Computed values

Crystal & Space group & Method & Remark & Result & expt. \\
\hline
Zn$_{3}$SnSe$_{5}$ & C222$_{1}$, no. 20 & r2SCAN+rVV10 & - & V/N 24.7 Å3/atom & - \\
Ba$_{2}$ZnMoO$_{6}$ & R$\bar{3}$m, no. 166 & DD-r2SCANH with spin-orbit coupling & - & calculated band-gap energy 4.26 eV & - \\
NiPd$_{5}$ & P$\bar{6}$m2, no. 187 & DFT-r2SCAN & the magnetic order is undecided & largest local moment 1.16 Bohr magnetons; saturation magnetization 0.38 T; absolute spin polarisation at the Fermi level 73 % & - \\
Ru$_{2}$WO$_{6}$ & P4$_{2}$/mnm, no. 136 & DFT-HSE06 & - & calculated band-gap energy 0.97 eV & - \\
Zr$_{4}$IrSi$_{4}$(31$\bar{1}$) slab & C2/m, no. 12 & DFT-r2SCAN & - & E$_{vac}$ − E$_{F}$ 4.21 eV & - \\
monoclinic wolframite-type CuWO$_{4}$ & P2/c, no. 13 & r2SCAN+U+rVV10 & - & largest local moment 0.74 Bohr magnetons; saturation magnetization 0.00 T; E(lowest non-FM order) − E(FM) -9 meV per magnetic atom & CuWO4 (triclinic cuproscheelite, P-1): ordered moment 0.67 μB (for Cu) \\
LiSrP & P-6m2 & DFT-r2SCAN & - & r2SCAN high-frequency relative permittivity 7.06 & - \\
CoSc$_{2}$VN$_{4}$ & Pmn2$_{1}$, no. 31 & DFT-r2SCAN & - & V/N 10.0 Å3/atom & - \\
CuTiS$_{2}$ & P2/m, no. 10 & r2SCAN+rVV10 & the magnetic order is undecided & total magnetic moment per atom 0.03 Bohr magnetons per atom & - \\
Sc$_{2}$C & P$\bar{3}$m1, no. 164 & DFT-r2SCAN & - & V/N 18.1 Å3/atom & - \\
MgNb$_{2}$Si & Pbcm, no. 57 & DFT-r2SCAN & - & E$_{form}$ -0.41 eV/atom & - \\
Cu$_{2}$AgP$_{2}$ & P1, no. 1 & r2SCAN+rVV10 & - & E$_{form}$ -0.05 eV/atom & - \\